Computed values

O₆P₂Zn(001) slab (C2/c, No. 15), 4.7 Å film by PBE0@PBE → calculated energy gap 5.41 eV
1T-SnSe2 (P-3m1), sheet, 5 layers by GLLB-SC → calculated energy gap 1.12 eV; vs expt.: bulk SnSe2 (P-3m1): band gap 1.0 eV
Bi4Sb4Se3STe8, sheet by PBEsol → calculated energy gap 0.78 eV
CaCl₂ (R3̄m, No. 166), nanosheet, 1 layer by rev-vdW-DF2 → calculated energy gap 5.74 eV; vs expt.: bulk CaCl2 (Pnnm): band gap 10.5 eV (single crystal, XPS and quantum yield)
2H-WTe2 (P63/mmc), sheet, 2 layers by HSE06@PBE → calculated energy gap 1.36 eV; vs expt.: WTe2 (1T' monolayer, Pmn21): band gap 0.06 eV (monolayer, film, ARPES)
Al₅In (P2/m, No. 10) by LDA → calculated energy gap 0.00 eV
ordered In₀.₅Ga₀.₅P₀.₅As₀.₅(010) slab (Cm, No. 8), 10.3 Å film by HSE06@PBE → calculated energy gap 1.67 eV
wurtzite SeZn(101̄0) slab (P6₃mc, No. 186), 6.9 Å film by HSE06@PBE → calculated energy gap 2.88 eV; vs expt.: bulk SeZn (wurtzite, P63mc): band gap 2.8 eV (300 K, direct)